LaNiGe (I41md): calculated and measured properties

### Lattice constant c
| source | value | notes |
|---|---|---|
| expt. | 14.403 Å | single crystal, single-crystal X-ray diffraction |
| DFT-r2SCAN | 14.25 Å | calculated |

### Lattice constant a
| source | value | notes |
|---|---|---|
| expt. | 4.208 Å | single crystal, single-crystal X-ray diffraction |
| DFT-r2SCAN | 4.215 Å | calculated |